Computed values

PET-OMAD-S+D3(BJ) (machine-learned potential) run on rhombohedral BeZn4S4Se (R3m) (remark: without LO-TO splitting) finished: highest Γ-point phonon frequency = 597 cm-1
optPBE-vdW run on orthorhombic VNO2F6 (Cmmm), under an applied pressure of 2 GPa (remark: without LO-TO splitting) finished: highest Γ-point phonon frequency = 2422 cm-1
DFT-r2SCAN run on orthorhombic BaAu2P4 (Fddd) (remark: without LO-TO splitting) finished: highest Γ-point phonon frequency = 454 cm-1
DFT-PBEsol run on zinc-blende InP (F-43m), +2.4% shear strain between [110] and [001] (remark: without LO-TO splitting) finished: highest Γ-point phonon frequency = 298 cm-1; vs lab value: unstrained InP (zincblende, F-43m): highest zone-centre phonon = 308.2 cm⁻¹ (4.2 K, quoted from earlier work)
PET-OMAD-S (machine-learned potential) run on orthorhombic Ta5Ge (Cmmm) (remark: without LO-TO splitting) finished: highest Γ-point phonon frequency = 203 cm-1
DFT-PBEsol run on tetragonal LaPdGa2Si (I4mm) (remark: without LO-TO splitting) finished: highest Γ-point phonon frequency = 339 cm-1
DFT-PBEsol run on B3 aluminum phosphide (remark: without LO-TO splitting) finished: highest Γ-point phonon frequency = 435 cm-1; vs lab value: zone-centre TO phonon = 54.6 meV (300 K)
vdW-DF3-opt2 run on AsSI (C2/m) (remark: without LO-TO splitting) finished: highest Γ-point phonon frequency = 346 cm-1
DFT-r2SCAN run on rhombohedral ordered Cd0.5Mg0.5S (R3m) (remark: without LO-TO splitting) finished: highest Γ-point phonon frequency = 376 cm-1
DFT-r2SCAN run on BaPbIn2N2 (Imma) (remark: without LO-TO splitting) finished: highest Γ-point phonon frequency = 575 cm-1
DFT-r2SCAN run on orthorhombic ZnPt2In (Pmm2) (remark: without LO-TO splitting) finished: highest Γ-point phonon frequency = 192 cm-1
BEEF-vdW run on tetragonal Sc2Te (I4/mmm) (remark: without LO-TO splitting) finished: highest Γ-point phonon frequency = 280 cm-1
DFT-PBEsol run on Pt3Ni3Ge2Si (P-62m) (remark: without LO-TO splitting) finished: highest Γ-point phonon frequency = 389 cm-1
DFT-PBEsol run on KNaSnF6 (P312) (remark: without LO-TO splitting) finished: highest Γ-point phonon frequency = 540 cm-1
DFT-HSE06 run on tetragonal Y2ZrP3 (I4/mmm) (remark: without LO-TO splitting) finished: highest Γ-point phonon frequency = 340 cm-1
CHGNet 0.3.0 (machine-learned potential) run on Ti6SeO5 (P-62m), -1% biaxial strain in the (10-10) plane (remark: without LO-TO splitting) finished: highest Γ-point phonon frequency = 453 cm-1
DFT-PBEsol run on vacancy-ordered double perovskite cesium tellurium chloride (Fm-3m) (remark: without LO-TO splitting) finished: highest Γ-point phonon frequency = 278 cm-1; vs lab value: highest zone-centre phonon = 289 cm⁻¹ (single crystal, Raman)
PET-MAD-S 1.6 (machine-learned potential) run on tetragonal ordered Zr0.5Ti0.5VSi (P4mm), constrained to the ZrTiTa2Si2 lattice (remark: without LO-TO splitting) finished: highest Γ-point phonon frequency = 351 cm-1
PET-MAD-S 1.6+D3(BJ) (machine-learned potential) run on rhombohedral ordered Mg0.25Hg0.25Zn0.5S (R3m), +2.4% equibiaxial strain in (0001) (remark: without LO-TO splitting) finished: highest Γ-point phonon frequency = 379 cm-1
SevenNet-0 (machine-learned potential) run on cubic MgGaPd2 (Fm-3m) (remark: without LO-TO splitting) finished: highest Γ-point phonon frequency = 225 cm-1
DFT-PBEsol run on CrB-type niobium monoboride, biaxially strained by +4.5% in the (010) plane, cell otherwise fixed (remark: without LO-TO splitting) finished: highest Γ-point phonon frequency = 510 cm-1
DFT-PBEsol run on SrAg2Ga2 (I4/mmm) (remark: without LO-TO splitting) finished: highest Γ-point phonon frequency = 198 cm-1
DFT-PBEsol run on AlB2-type zirconium diboride (P6/mmm), biaxially strained by +1% in the (10-10) plane, cell otherwise fixed (remark: without LO-TO splitting) finished: highest Γ-point phonon frequency = 781 cm-1
DFT-r2SCAN run on tetragonal BaPtIn3 (I4mm) (remark: without LO-TO splitting) finished: highest Γ-point phonon frequency = 155 cm-1